1. NiSn3O2F10 in C2/m: DFT (r2SCAN) magnetic moment per atom 0.12 Bohr magnetons per atom
2. CdCl2-type anhydrous magnesium chloride, at 1 GPa: DFT (LDA) cell volume per atom 20.1 Å³ per atom [experiment: MgCl2 (R-3m) at ambient pressure: volume 21.88 Å³/atom (diffraction)]
3. ordered W0.5Mo0.5Se2 in P-6m2, +1.6% biaxial strain in the (0001) plane, other dimensions held: PBE+D3(BJ) average nearest-neighbour interatomic distance 2.543 angstrom, minimum first-shell distance around W 2.547 angstrom, maximum first-shell W–neighbour separation r_max 2.547 angstrom
4. ScBN2 in P3m1, on the lattice of AlBN2: DFT (r2SCAN) (remark: doubtful) average electron effective mass 0.61 m_0
5. PtZrTiS6, sheet: MACE-MPA-0 (machine-learned potential) formation energy from the elements -0.95 eV/atom
6. W2Mo2Se7Te in P3m1, -4.5% biaxial strain in the (0001) plane: PBE+D3(BJ) lattice strain Δd/d_0 of the (0001) planes 1.922 %
7. Tl2VF5 in Cmcm: PBE+U formation energy from the elements -2.67 eV/atom
8. TiSnSe4 in P3m1: PET-MAD-S 1.6+D3(BJ) (machine-learned potential) Hill shear modulus 19.52 GPa, Young's modulus (Voigt–Reuss–Hill average) 49.44 GPa, stiffness matrix element C11 115.6 GPa, stiffness matrix element C12 33.20 GPa, stiffness matrix element C13 9.79 GPa, stiffness matrix element C33 37.23 GPa